First-principles data

At the PET-OMAD-S (machine-learned potential) level, NiPtAg2Cu4 (No. 123) (+1.2% biaxial strain in the (001) plane) shows an average volume per atom of 13.1 Å^3/atom.
According to SevenNet-0 (machine-learned potential), CeZr (R-3m) has an average volume per atom of 25.1 Å^3/atom.
At the PBEsol+U level, cubic SrTiO3 (Pm-3m) (+1% uniaxial strain along [001]) shows an average volume per atom of 11.9 Å^3/atom. Experiment gives unstrained SrTiO3 (Pm-3m) a volume of 11.91 Å³/atom (diffraction).
According to PET-OMAD-S (machine-learned potential), AuSn8Sb (C222) has an average volume per atom of 26.6 Å^3/atom.
At the PBE+D3(BJ) level, W3MoSe8 (Pmm2) shows an average volume per atom of 19.8 Å^3/atom.
According to PBE+D3(BJ), SnSb2O4 (R-3m) (at 2 GPa) has an average volume per atom of 15.4 Å^3/atom.
According to vdW-DF-C09, As (No. 64) (at 2 GPa) has an average volume per atom of 21.5 Å^3/atom. When As (Cmce) at ambient pressure is measured, the volume is 22.13 Å³/atom (diffraction).
At the MACE-MPA-0 (machine-learned potential) level, wurtzite ZnTe shows an average volume per atom of 29.9 Å^3/atom. Measurements on it find a volume of 27.59 Å³/atom (diffraction).
At the DFT-PBEsol level, WSeO6 (No. 99) shows an average volume per atom of 13.0 Å^3/atom.
At the DFT-PBE level, bcc Fe (No. 229) shows an average volume per atom of 11.6 Å^3/atom. Experiment gives it a volume of 11.76 Å³/atom (298 K, diffraction).
At the PET-OMAD-S (machine-learned potential) level, MgAgCu (Imma) (+1% uniaxial strain along [010]) shows an average volume per atom of 16.3 Å^3/atom.
According to DFT (LDA), KCo2Zn9 (No. 191) has an average volume per atom of 16.2 Å^3/atom.
At the DFT-r2SCAN level, cubic SrF2 (No. 225) (at 2 GPa) shows an average volume per atom of 15.8 Å^3/atom. As measured, SrF2 (Fm-3m) at ambient pressure has a volume of 15.54 Å³/atom (diffraction).
According to PET-OMAD-S (machine-learned potential), Ga5SbAs6 (No. 25) has an average volume per atom of 24.3 Å^3/atom.
According to PBE+D3(BJ), HgPSe3 (C2/m) has an average volume per atom of 25.1 Å^3/atom. In the lab, HgPSe3 (C2/c) shows a volume of 25.06 Å³/atom (diffraction).
According to DFT-PBEsol, CdHgTe2 (No. 160) has an average volume per atom of 34.2 Å^3/atom.
According to DFT-r2SCAN, RbKH4N2 (No. 6) (-1.5% uniaxial strain along [100]) has an average volume per atom of 14.1 Å^3/atom.
At the DFT-PBE level, B1 ZrN shows an average volume per atom of 12.3 Å^3/atom. Experimentally, it has a volume of 11.99 Å³/atom (diffraction).
At the DFT-r2SCAN level, Ge3SiO8 (P2) (+0.5% biaxial strain in the (001) plane) shows an average volume per atom of 8.8 Å^3/atom.
According to DFT-r2SCAN, rock-salt SnAs has an average volume per atom of 23.8 Å^3/atom.
At the DFT-PBEsol level, Ni2OSe (No. 166) shows an average volume per atom of 11.4 Å^3/atom.
According to DFT-r2SCAN, alpha-AlH3 (+2% uniaxial strain along [0001]) has an average volume per atom of 8.3 Å^3/atom. When unstrained AlH3 (Pnnm) is measured, the volume is 9.52 Å³/atom (293 K, diffraction).
According to DFT-r2SCAN, Be3HgS2Te2 (No. 160) has an average volume per atom of 21.3 Å^3/atom.
At the PET-OMat-S (machine-learned potential) level, TmCu2In (Fm-3m) shows an average volume per atom of 17.7 Å^3/atom. When it is measured, the volume is 17.25 Å³/atom (diffraction).
At the EAM (force field) level, CoAu2Ag (No. 12) (+1.6% uniaxial strain along [100]) shows an average volume per atom of 15.5 Å^3/atom.
At the LAK level, Ta (No. 229) shows an average volume per atom of 19.0 Å^3/atom. Experimentally, it has a volume of 18.06 Å³/atom (diffraction).
According to DFT-PBE, TiNbAl4 (No. 22) has an average volume per atom of 16.8 Å^3/atom.
At the PET-MAD-S 1.6 (machine-learned potential) level, Zn2STe (No. 156) shows an average volume per atom of 24.0 Å^3/atom.
At the DFT-PBEsol level, Ba2ZrSnO6 (No. 123) (+3.6% biaxial strain in the (110) plane) shows an average volume per atom of 15.1 Å^3/atom.
According to DFT-PBE, sinoite (Si2N2O) (+2% uniaxial strain along [100]) has an average volume per atom of 12.3 Å^3/atom. As measured, unstrained Si2N2O (Cmc21) has a volume of 11.76 Å³/atom (diffraction).
According to PET-MAD-S 1.6 (machine-learned potential), YSc2In2N5 (No. 160) (+1% biaxial strain in the (0001) plane) has an average volume per atom of 12.6 Å^3/atom.
According to DFT-PBE, TiSi2O6 (C222) (at 3 GPa) has an average volume per atom of 15.7 Å^3/atom.